DFT results

HSE06 gives YSc2In2N5 [Imm2] (+0.8% biaxial strain in the (001) plane) a calculated energy gap of 2.37 eV. r²SCAN gives Sr2SnPbO6 [Fm-3m] (remark: doubtful) a calculated energy gap of 0.46 eV. SCAN gives BiSb3Se3Te3 [R3m] (-1.6% uniaxial strain along [100]) a calculated energy gap of 0.24 eV. PBE gives trigonal K2NaCl3 [P-3m1] ((0001) biaxial strain, ε = +1.2%) a calculated energy gap of 4.90 eV. WC gives monoclinic Co2PdNi [P2_1/m] a calculated energy gap of 0.00 eV. HSE06@PBE predicts that monoclinic Hf2ZrS6 [C2/m] has a calculated energy gap of 1.67 eV. HSE06@PBE predicts that tetragonal YSiGeNbS8 [I-4m2] ((001) biaxial strain, ε = -1%) has a calculated energy gap of 1.72 eV. HSE06 gives triclinic La4LuSc3O12 [P-1] (+2% uniaxial deformation along [001]) a calculated energy gap of 5.88 eV. AM05 gives orthorhombic Pb2GaNbO6 [Amm2] a calculated energy gap of 2.14 eV. PBE gives tetragonal Al3As2Sb [I-4m2] a calculated energy gap of 1.07 eV. SCAN predicts that orthorhombic PbAl2HfO6 [Imm2] has a calculated energy gap of 3.46 eV. LDA predicts that rhombohedral YScInAlO6 [R3] (-1.5% uniaxial deformation along [1-100]) has a calculated energy gap of 3.56 eV. PBE predicts that monoclinic ordered Mg1.5Cd0.5CoTe3 [Pm] has a calculated energy gap of 0.00 eV. PBE predicts that monoclinic HfTi2C3 [C2/m] (+1% uniaxial deformation along [100]) has a calculated energy gap of 0.00 eV. HSE06 predicts that a sheet of Bi2S3 (bismuth trisulfide) has a calculated energy gap of 1.73 eV. GW (G0W0@PBE) predicts that zinc-blende gallium monophosphide [F-43m] (shear strain of +3% between the [110] and [001] directions) has a calculated energy gap of 1.99 eV. In experiments on unstrained GaP (F-43m), the band gap is 2.26 eV (300 K). HSE06 gives orthorhombic ordered AlSb0.75As0.25 [Amm2] a calculated energy gap of 1.02 eV. HSE06@PBE predicts that LiH2N [I-4] has a calculated energy gap of 4.98 eV. r²SCAN predicts that monoclinic Co4NiSi10 [C2/m] (-3.6% uniaxial deformation along [010]) has a calculated energy gap of 0.00 eV. r²SCAN+rVV10 gives a sheet of Nb2S3Se a calculated energy gap of 0.00 eV. HSE06 gives BaTi2O5 [C2] a calculated energy gap of 3.56 eV. Experiment gives it an optical gap of 3.4 eV (roughly, at an unstated temperature, from the optical absorption edge, on a single crystal). PBEsol gives cubic FeS (iron monosulfide) [Fm-3m] (remark: not the ground state) a calculated energy gap of 0.00 eV. Experiment gives FeS (phase not stated) a band gap of 0.1 eV. PBEsol gives monoclinic GaAsP2Se6 [P2_1] (+2% biaxial strain parallel to (100), zero out-of-plane strain) a calculated energy gap of 0.54 eV. BLYP predicts that MgZn3B [P6/mmm] (at 6 GPa) has a calculated energy gap of 0.00 eV. optB86b-vdW predicts that trigonal CoIr2Si6 [P-3m1] (-1% uniaxial deformation along [1-100]) has a calculated energy gap of 0.00 eV. r²SCAN gives trigonal Ge7C [P3m1] ((0001) biaxial strain, ε = +0.8%) a calculated energy gap of 0.00 eV. HSE06@PBE predicts that tetragonal GePbO2 [P4mm] (P = 3 GPa) has a calculated energy gap of 1.21 eV. PBEsol gives orthorhombic Bi2FeAlO6 [Amm2] (remark: not the ground state) a calculated energy gap of 0.00 eV. GW (G0W0@PBE) gives tetragonal lead titanium oxide a calculated energy gap of 3.79 eV. PBE predicts that rhombohedral YAlO3 (yttrium monoaluminate) [R-3c] has a calculated energy gap of 5.14 eV. PBEsol gives rutile germanium oxide ((110) biaxial strain, ε = +1.5%) a calculated energy gap of 0.76 eV. Experiment gives unstrained GeO2 (rutile, P42/mnm) a band gap of 4.68 eV. GW (G0W0@PBEsol) predicts that zinc-blende hafnium(IV) carbide [F-43m] (remark: doubtful: the step to a band edge, which was taken from another method's bands, may not hold here) has a calculated energy gap of 0.65 eV.